Calculated properties

BiInS2Te [Imm2] | PET-OMAD-S (machine-learned potential) | volume: 32.9 Å³/atom
fluorite TiO2 [Fm-3m] | MACE-MPA-0+D3(BJ) (machine-learned potential) | volume: 9.2 Å³/atom [experiment: TiO2 (P42/mnm): volume 10.39 Å³/atom (300 K, diffraction)]
pyrochlore Y2Hf2O7, at 16 GPa | PBEsol | volume: 11.8 Å³/atom
orthorhombic CdZnSSe [Pmm2, No. 25] | PET-MAD-S 1.6 (machine-learned potential) | volume: 23.9 Å³/atom
cubic LiMn2S4 [Fd-3m, No. 227] | LDA | volume: 15.7 Å³/atom
trigonal Cr2Si [P-3m1, No. 164] | PBE (remark: doubtful) | volume: 11.9 Å³/atom
rhombohedral ordered In0.5Ga0.5Se [R3m, No. 160] | r²SCAN+D3(BJ) | volume: 26.8 Å³/atom
trigonal HfTaMoC3 [P-3m1, No. 164] | PET-MAD-S 1.6 (machine-learned potential) | volume: 11.3 Å³/atom
trigonal Cd2Zn2S3Se [P3m1, No. 156] | RPBE | volume: 25.1 Å³/atom
rhombohedral MgCu4S4Se [R3m, No. 160] | PET-OMat-S (machine-learned potential) | volume: 19.3 Å³/atom
MnFeAs [P-62m], +1.5% biaxial strain in the (10-10) plane | PET-OMat-S (machine-learned potential) | volume: 13.3 Å³/atom [experiment: unstrained MnFeAs (P-62m): volume 13.38 Å³/atom (diffraction)]
β-Si3N4 [P6_3/m, No. 176], -2% biaxial strain in the (0001) plane | PBEsol | volume: 10.2 Å³/atom [experiment: unstrained Si3N4 (P63/m): volume 10.40 Å³/atom (295 K, diffraction)]
orthorhombic Ru11Ni [Pmm2, No. 25] | PBE | volume: 13.6 Å³/atom
wurtzite CuCl [P63mc] | PET-OMAD-S (machine-learned potential) | volume: 18.5 Å³/atom [experiment: volume 21.25 Å³/atom (diffraction)]
monoclinic Co2CuAl3 [C2/m, No. 12], -2.4% biaxial strain in the (001) plane | PET-OMat-S (machine-learned potential) | volume: 12.3 Å³/atom
monoclinic Sn3Ge8C [Pm, No. 6] | revTPSS | volume: 23.7 Å³/atom
orthorhombic Gd3Pd4Si4 [Immm, No. 71] | PBE+U | volume: 18.4 Å³/atom
orthorhombic MnCuAs [Pmm2, No. 25] | PBEsol | volume: 13.7 Å³/atom
cubic TiTa [Pm-3m, No. 221] | PBEsol | volume: 16.9 Å³/atom
WMoSi2C4 [P3m1], -1% biaxial strain in the (0001) plane | PBEsol | volume: 11.2 Å³/atom
orthorhombic LiAuO [Fddd, No. 70], at 10 GPa | PET-MAD-S 1.6 (machine-learned potential) | volume: 11.6 Å³/atom
monoclinic ZrSiN2O [Cm, No. 8] | MACE-MPA-0 (machine-learned potential) | volume: 14.8 Å³/atom
InScO3 [P63/mmc] | PBEsol | volume: 12.8 Å³/atom
trigonal GeSi11 [P3m1, No. 156] | LDA | volume: 19.7 Å³/atom
tetragonal ordered Sn0.2Si0.3Ge0.5 [I-4m2, No. 119] | MS2 | volume: 24.0 Å³/atom
orthorhombic K4AgCl5 [Immm, No. 71] | PBE | volume: 30.0 Å³/atom
MgNbMo2 [P2/m] | r2SCAN | volume: 16.8 Å³/atom
hexagonal MnN [P6_3mc, No. 186], -1% biaxial strain in the (0001) plane | CHGNet 0.3.0 (machine-learned potential) | volume: 9.9 Å³/atom
monoclinic MnSiCO [Cm, No. 8] | MACE-MPA-0 (machine-learned potential) | volume: 11.9 Å³/atom
rock salt TmSb | r²SCAN+rVV10 | volume: 29.5 Å³/atom [experiment: volume 29.65 Å³/atom (diffraction)]
cubic Al [Fm-3m, No. 225] | PBE | volume: 16.5 Å³/atom [experiment: volume 16.41 Å³/atom (diffraction)]
monoclinic ordered CdS0.5Se0.5 [C2/m, No. 12], -1.5% biaxial strain in the (100) plane | WC | volume: 20.6 Å³/atom